fcc Ni, Al_Ni center, 1 in 27 by PBE -> a-axis lattice constant 3.525 angstrom, mean distance between the dopant and its 12 nearest neighbours 2.497 angstrom, relative change in mean atomic volume 0.532 %
HfSn2GeO8 (space group Imm2, no. 44), Bi_Sn center (site 2 of 2), 16.7% Bi by r2SCAN (remark: doubtful) -> net spin magnetisation per cell 0.333 Bohr magnetons, maximum spin magnetic moment on a single atom 0.059 Bohr magnetons
CaGe (space group Cmcm, no. 63) by LDA -> cell volume per atom 23 Å3/atom
SnGeSe2 (space group Cmc21) by LDA -> heat of formation -0.3 eV/atom
NbZrN2 (space group P-6m2, no. 187), (11-20) face, 4.6 Å film by r2SCAN (remark: doubtful: it includes the strain energy of another functional's geometry) -> surface energy per unit area 2.5 J m⁻²
Hf2Cd (space group I4/mmm) by r2SCAN+rVV10 -> cell volume per atom 21 Å3/atom
SnC (space group P63mc), V substituting for Sn (site 2 of 2), under +0.8% of biaxial strain in the (0001) plane, 25% V by PBEsol (remark: doubtful) -> maximum spin magnetic moment on a single atom 0.994 Bohr magnetons
YGaAl2N4 (space group C2/m), (010) surface, 7.7 Å film by LDA (remark: doubtful: it includes the strain energy of another functional's geometry) -> surface energy per unit area 2.5 J m⁻²
rh-In2O3, (0001) face, 9.7 Å film by PBEsol -> ionization potential (IP) 6.6 eV; vs measured: In2O3 (Ia-3): ionisation energy 8.15 eV
β-Ga2O3 (space group C2/m, no. 12) by SevenNet-l3i5 (machine-learned potential) -> cell volume per atom 11 Å3/atom; vs measured: volume 10.44 Å³/atom (273 K, diffraction)
CrAsS4, isolated sheet by PBEsol (remark: not the ground state) -> heat of formation -0.3 eV/atom
HfSiO4 (space group Ima2, no. 46) by PBE -> heat of formation -3.0 eV/atom; vs measured: HfSiO4 (hafnon (zircon structure), I41/amd): formation enthalpy -2050.6 kJ/mol (298 K, drop solution calorimetry)
YGa2 (space group P6/mmm, no. 191), (11-20) face, 8.5 Å film by PBE -> average nearest-neighbor distance ⟨dNN⟩ 2.718 angstrom, z_max − z_min of the slab's atomic positions 6.854 angstrom, shortest interatomic distance 2.482 angstrom
Sb8Se5S7 (space group Pm, no. 6), V_Se⁰ center (site 3 of 5), 40-atom cell, from the pure elements by PET-OMAD-S+D3(BJ) (machine-learned potential) -> ΔEf 1.7 eV
hcp Hf (space group P63/mmc), (10-10) surface, 16.6 Å film by r2SCAN -> workfunction 3.9 eV; vs measured: Hf (P63/mmc): work function 3.53 eV (thermal work function, thermionic)
tetragonal perovskite SrHfO3, (100) face, 5.7 Å film by PBEsol -> ionization potential (IP) 5.3 eV
HfSSe (space group P3m1), sheet, 5 layers by PBE+D3(BJ) -> ionization potential (IP) 5.7 eV
B31 NiSi, (100) face, 5.1 Å film by r2SCAN -> workfunction 4.9 eV; vs measured: NiSi (Pnma): work function 4.7 eV
SnHgSe2 (space group Cm, no. 8), isolated sheet, 3 layers by PBE+D3 -> conduction-band effective mass 0.25 m_0
fcc Rh, (111) face, 10.9 Å film by r2SCAN -> surface energy per unit area 2.3 J m⁻²
In3AlO6 (space group R3), Cd substituting for In (site 3 of 3), 1 in 12 by PBE -> net spin magnetisation per cell 1 Bohr magnetons, maximum spin magnetic moment on a single atom 0.099 Bohr magnetons
CaAu2Cd, (110)-cut slab, about 7 Å thick by r2SCAN (remark: doubtful) -> density of states within about 0.2 eV of the Fermi energy 0.399 states/eV per atom
Fe6SSe5 (space group Pm), sheet, 1 layer by rev-vdW-DF2 (remark: doubtful) -> average nearest-neighbor distance ⟨dNN⟩ 2.248 angstrom, height difference Δz between the highest and lowest atoms 2.836 angstrom, a-axis lattice constant 3.630 angstrom, b-axis length 10.89 angstrom
Ti7WC4 (space group R3m, no. 160), Cl_C center (next to 6 Ti), 1 in 8 by PBEsol -> ΔE_sub 1.6 eV
In4AsSb2P (space group Pm, no. 6) by PBE -> heat of formation -0.1 eV/atom
face-centered cubic Au, (311) face, 6.2 Å film by r2SCAN+D4 -> workfunction 5.1 eV; vs measured: Au (fcc, Fm-3m): work function 5.22 eV (293 K, photoelectric)
In4AsP3 (space group P-43m, no. 215), N_As center, 1 in 4 by r2SCAN -> calculated largest energy gap near the Fermi level 0.486 eV, calculated energy separation between the highest filled and lowest empty states 0.486 eV
FeCo2Pd3 (space group Cm, no. 8) by r2SCAN -> density of states within about 0.4 eV of the Fermi energy 0.756 states/eV per atom, spin polarization around the Fermi energy -67.75 %, maximum spin magnetic moment on a single atom 3.148 Bohr magnetons
AgF2 (space group P21/c), sheet, 1 layer by PBE+D3(BJ) -> average nearest-neighbor distance ⟨dNN⟩ 2.099 angstrom, height difference Δz between the highest and lowest atoms 1.837 angstrom, b-axis length 5.983 angstrom
Sn2GeSe6 (space group P-31m, no. 162) by PET-OMAD-S+D3(BJ) (machine-learned potential) -> G_VRH 17.93 GPa, Hill-averaged Young's modulus 47.62 GPa, single-crystal elastic constant C11 113.2 GPa, single-crystal elastic constant C12 44.37 GPa, single-crystal elastic constant C13 37.94 GPa, single-crystal elastic constant C33 36.38 GPa
2H-SiC (space group P63mc, no. 186), (10-10) face, 8.0 Å film, hydrogen-capped by HSEsol -> electron affinity (EA) 1.7 eV
Pt2SSe3 (space group P2/m, no. 10) by optB88-vdW -> density of states within about 0.4 eV of the Fermi energy 0.223 states/eV per atom